First-principles data

At the HSE level, a substitutional P impurity at the O site (P_O) (site 2 of 2) in Sr5CaO6 (C2/m) (1/24 substitution) shows a substitution energy of 6.4 eV.
According to LDA, SnGeSi7C3 (Cm) has a theoretical band gap of 0.0 eV.
According to OFR2, a neutral Cd antisite on the Pb site (Cd_Pb) in Zr5CdPb3 (P6_3/mcm) (relative to the pure elements, supercell of 36 atoms) (remark: doubtful: it includes the strain energy of another functional's geometry) has a formation energy of 1.0 eV.
At the HISS level, the (100) Rb2AgVSe4 surface (Fddd) (d_slab = 4.4 Å) shows a net magnetic moment of 0.2 μB/atom.
According to HSE06+D3(BJ), a neutral At monovacancy (V_At) (2-fold site) in HfAt4 (P-1) (30 atoms per supercell) has a theoretical widest gap near the Fermi level of 1.091 eV, a theoretical gap between filled and empty levels of 1.045 eV, a net spin moment of the cell of 1 μB and a largest spin moment on one atom of 0.312 μB.
At the r²SCAN level, AuAg2In4 (P-1) shows a density of states within about 0.4 eV of the Fermi level of 0.369 states/eV per atom.
According to v2-sregTM, the (010) Rb2PdPtO4 surface (Amm2) (d_slab = 12.1 Å) has a work function of 3.6 eV.
According to HSE12s, a neutral Te monovacancy (V_Te) in vacancy-ordered double perovskite Cs2TeBr6 (36 atoms per supercell) has a theoretical widest gap near the Fermi level of 2.082 eV and a theoretical gap between filled and empty levels of 2.082 eV. Measurements on undoped Cs2TeBr6 (Fm-3m) find an optical gap of 2.68 eV (powder, UV-visible absorption).
According to rSCAN, O substituting for N (site 6 of 8) in HfZr2Ti5N8 (R3m) (12.5% O) has a density of states within about 0.4 eV of the Fermi level of 0.402 states/eV per atom.
According to PET-MAD-S 1.6 (machine-learned potential), BaIn2Po4 (I422) has an elastic constant C44 of 12.06 GPa, a highest zone-centre vibration of the computed cell of 161.8 cm⁻¹, a Poisson's ratio (Hill average) of 0.284, a longitudinal speed of sound in a polycrystal of 2.239 km/s, a transverse speed of sound in a polycrystal of 1.231 km/s and an elastic Debye temperature of 119.0 K.
At the HSE12s level, the (010) MgCd2Hg2Te5 surface (Imm2) (d_slab = 9.2 Å) shows an electron affinity of 3.8 eV.
At the r2SCAN+SOC level, the (110) surface of Pt2Au (I4/mmm) (5.9 Å film) shows a theoretical band gap of 0.0 eV.